DFT results

According to GW (G0W0 from PBE), AlGaInP₃ (P3m1) ((0001) in-plane biaxial strain of -1%) has a calculated bandgap energy of 1.80 eV.
According to DFT-HSE06, Na2GaAlO4 (P-3m1) (on the lattice of Cu2GaAlO4) has a calculated bandgap energy of 3.60 eV.
At the r2SCAN0 level, ordered Ba₀.₈Ca₀.₂ZrO₃ (Cmmm) shows a calculated bandgap energy of 5.80 eV.
At the DFT-PBEsol level, ordered Hf₀.₅Zr₀.₅O₂ (P2₁) ((010) in-plane biaxial strain of +1.2%) shows a calculated bandgap energy of 3.69 eV.
At the GLLB-SC level, TiSnPb₂O₆ (P4mm) shows a calculated bandgap energy of 3.83 eV.
According to HSE06@PBE, an isolated sheet of ordered WSe₁.₅S₀.₅ has a calculated bandgap energy of 2.21 eV.
At the SCAN level, B1 zirconium(III) nitride ((001) in-plane biaxial strain of -1.5%) shows a calculated bandgap energy of 0.00 eV. In experiments on unstrained ZrN (NaCl type, Fm-3m), the band gap is 0 eV (a metal, no gap).
At the DFT-PBEsol level, rock-salt strontium monoxide shows a calculated bandgap energy of 3.21 eV. Measurements on it find a band gap of 5.8 eV.
At the rSCAN level, Hf3ZrO8 (P-42m) (-1% uniaxial strain along [001]) shows a calculated bandgap energy of 4.88 eV.
According to HSEsol, YbNaS₂ (R3̄m) (using the NaYbSe₂ cell parameters) (remark: 4f levels left out) has a calculated bandgap energy of 3.50 eV. When unstrained YbNaS2 (R-3m) is measured, the band gap is 2.7 eV (optical absorption).
According to DFT-PBE, SnSrS₃ (R3m) (at a pressure of 4.5 GPa) has a calculated bandgap energy of 0.42 eV.
According to DFT-PBE, Al₂FeLa₃O₉ (P4/mmm) (at a pressure of 4 GPa) has a calculated bandgap energy of 0.00 eV.